DFT results

Within DFT (PBEsol), Au2Cu (space group Pnma) is found to have an a of 5.541 Å, a lattice constant b of 3.987 Å, a unit-cell parameter c of 8.268 Å, a density ρ of 16.64 g/cc, a mean nearest-neighbor separation of 2.680 Å and a minimum interatomic distance of 2.675 Å.
The (100) surface of NaCoF3 (space group Pnma) (5.6 Å film) was studied in r²SCAN+rVV10 (remark: not the ground state), where its E_vac − E_CBM equals 3.4 eV.
Within PBEsol+U, CuIrS2 (space group P2_1/m) is found to have an electron effective mass m* of 0.34 m0.
Niobium-site palladium in IrNb (space group P4/mmm) (1 out of 16) was studied in rMS-RPBEl, where its N(E) within ~0.4 eV of EF equals 0.760 states/eV per atom.
The (110) surface of Bi4SeY5 (space group I4/m) (20.6 Å thick film) was studied in hybrid DFT (HSE06), where its calculated energy band gap equals 0.0 eV.
AsCu2S4Zn (space group I-42m) was studied in DFT (LDA), where its N(E) within ~0.4 eV of EF equals 0.329 states/eV per atom.
Within DFT (LDA), a neutral sodium monovacancy in HfLi2Na2O4 (space group C2/m) (27-atom simulation cell) is found to have a cell spin magnetic moment of 1 μB and a largest local magnetic moment (spin contribution) of 0.221 μB.
Br4I2PbTh (space group Cc) was studied in MACE-MPA-0 (machine-learned potential), where its B0 equals 11 GPa.
Within hybrid DFT (HSE06), silver-site palladium (next to 9 Ag and 3 Al) in Ag2Al2Cu3 (space group P3m1) (with 25% palladium) (remark: doubtful: differences from other cells or methods may come from unequal k-meshes, smearings or other settings) is found to have a N(E) within ~0.4 eV of EF of 0.209 states/eV per atom.
Sulfur-site chlorine in HgS2Zn (space group P-4m2) (1 out of 16) was studied in DFT (PBEsol), where its substitutional energy equals 0.4 eV.
Experiment gives FeLaO3 (Pnma) a volume of 12.11 Å³/atom (diffraction). Within DFT (PBEsol), rhombohedral FeLaO3 (space group R-3c) (remark: doubtful) is found to have a mean atomic volume of 11 Å3/atom.
A (010)-oriented film of CaGa2Pt (thickness of about 10 Å, with substitution of the outermost Ca by Ba) was studied in HISS, where its calculated energy band gap equals 0.0 eV.